Calculated properties

cubic KBH4 in F-43m, -1% uniaxial strain along [110]
functional: WC
atomic volume: 11.6 Å^3/atom
lab value: unstrained KBH4 (P42/nmc): volume 12.01 Å³/atom (diffraction)